At the vdW-DF-cx level, Ir (iridium) shows a single-crystal elastic constant C44 of 280.4 GPa, a νH of 0.242, a polycrystalline longitudinal sound velocity of 5.583 km s⁻¹, a polycrystalline transverse sound velocity of 3.257 km s⁻¹ and a Debye temperature from elastic constants of 444.0 K. In experiments on it, the C44 is 262 GPa (fcc), the Poisson's ratio is 0.26, the longitudinal speed of sound is 5380 m/s (fcc, 293 K), the transverse speed of sound is 3050 m/s, or 3.05 km/s (fcc) and the Debye temperature is 425 K (fcc, 0 K).
At the PET-OMAD-S (machine-learned potential) level, Ag12Zn3Sn in P4/mmm shows a single-crystal elastic constant C44 of 41.00 GPa, a νH of 0.370, a polycrystalline longitudinal sound velocity of 3.783 km s⁻¹, a polycrystalline transverse sound velocity of 1.716 km s⁻¹ and a Debye temperature from elastic constants of 226.5 K.
At the PET-MAD-S 1.6+D3(BJ) (machine-learned potential) level, Rb2CuAuC4 in P4/mmm shows a single-crystal elastic constant C44 of 0.85 GPa and a νH of 0.303.
At the PBEsol level, Pb3GeSe4 in I4/mmm shows a single-crystal elastic constant C44 of 18.59 GPa, a νH of 0.262, a polycrystalline longitudinal sound velocity of 3.547 km s⁻¹, a polycrystalline transverse sound velocity of 2.015 km s⁻¹ and a Debye temperature from elastic constants of 222.8 K.
According to PET-MAD-S 1.6 (machine-learned potential), ScPd6In2 in P-62m has a single-crystal elastic constant C44 of 31.97 GPa, a νH of 0.368, a polycrystalline longitudinal sound velocity of 4.038 km s⁻¹, a polycrystalline transverse sound velocity of 1.846 km s⁻¹ and a Debye temperature from elastic constants of 242.1 K.
At the PET-OMAD-S (machine-learned potential) level, In3P2As in P-4m2 (P-4m2 order with 44% unlike pairs) shows a single-crystal elastic constant C44 of 39.37 GPa, a νH of 0.294, a Vickers hardness (empirical model) of 4.419 GPa, a polycrystalline longitudinal sound velocity of 4.455 km s⁻¹, a polycrystalline transverse sound velocity of 2.404 km s⁻¹ and a Debye temperature from elastic constants of 268.6 K.
At the MACE-MPA-0 (machine-learned potential) level, Ru3Ni2 in R-3m shows a single-crystal elastic constant C44 of 122.5 GPa, a νH of 0.263, a polycrystalline longitudinal sound velocity of 6.370 km s⁻¹, a polycrystalline transverse sound velocity of 3.614 km s⁻¹ and a Debye temperature from elastic constants of 509.3 K.
According to PET-MAD-S 1.6 (machine-learned potential), Hg2ZnSTe2 in I-4m2 has a single-crystal elastic constant C44 of 26.61 GPa, a νH of 0.325, a polycrystalline longitudinal sound velocity of 3.203 km s⁻¹, a polycrystalline transverse sound velocity of 1.631 km s⁻¹ and a Debye temperature from elastic constants of 175.4 K.
At the PET-OMAD-S (machine-learned potential) level, Al4P3Bi in I-42m (on the lattice of Ga4P3Bi) shows a single-crystal elastic constant C44 of 46.40 GPa, a νH of 0.295, a polycrystalline longitudinal sound velocity of 5.641 km s⁻¹, a polycrystalline transverse sound velocity of 3.043 km s⁻¹ and a Debye temperature from elastic constants of 358.8 K.
At the SevenNet-0 (machine-learned potential) level, Ca2MgSi2O7 in P-421m shows a single-crystal elastic constant C44 of 20.34 GPa, a νH of 0.335, a polycrystalline longitudinal sound velocity of 6.603 km s⁻¹, a polycrystalline transverse sound velocity of 3.291 km s⁻¹ and a Debye temperature from elastic constants of 465.6 K. When it is measured, the C44 is 30 GPa (295 K, piezoelectric resonance).
According to PET-MAD-S 1.6 (machine-learned potential), Mg5ZnSSe5 in R3 has a single-crystal elastic constant C44 of 15.89 GPa, a νH of 0.341, a polycrystalline longitudinal sound velocity of 4.727 km s⁻¹, a polycrystalline transverse sound velocity of 2.323 km s⁻¹ and a Debye temperature from elastic constants of 265.2 K.
At the EAM (force field) level, Co4Pt4Ni in I4/mmm shows a single-crystal elastic constant C44 of 88.72 GPa, a νH of 0.376, a polycrystalline longitudinal sound velocity of 4.374 km s⁻¹, a polycrystalline transverse sound velocity of 1.952 km s⁻¹ and a Debye temperature from elastic constants of 281.8 K.
At the SevenNet-l3i5 (machine-learned potential) level, Al2AgAuO4 in P-6m2 shows a single-crystal elastic constant C44 of 21.96 GPa and a νH of 0.343.
At the MACE-MPA-0 (machine-learned potential) level, Ge5SnS5Se in P3m1 shows a single-crystal elastic constant C44 of 21.97 GPa, a νH of 0.305, a polycrystalline longitudinal sound velocity of 3.629 km s⁻¹, a polycrystalline transverse sound velocity of 1.920 km s⁻¹ and a Debye temperature from elastic constants of 227.0 K.
At the EAM (force field) level, Co2NiAg3 in P3m1 shows a single-crystal elastic constant C44 of 37.03 GPa, a νH of 0.354, a polycrystalline longitudinal sound velocity of 4.450 km s⁻¹, a polycrystalline transverse sound velocity of 2.118 km s⁻¹ and a Debye temperature from elastic constants of 292.0 K.
According to PET-OMat-S (machine-learned potential), Ti2MoSn in P42/mmc (remark: doubtful: the cell is unstable against strain in DFT) has a single-crystal elastic constant C44 of 47.06 GPa, a νH of 0.320, a polycrystalline longitudinal sound velocity of 5.474 km s⁻¹, a polycrystalline transverse sound velocity of 2.817 km s⁻¹ and a Debye temperature from elastic constants of 362.9 K.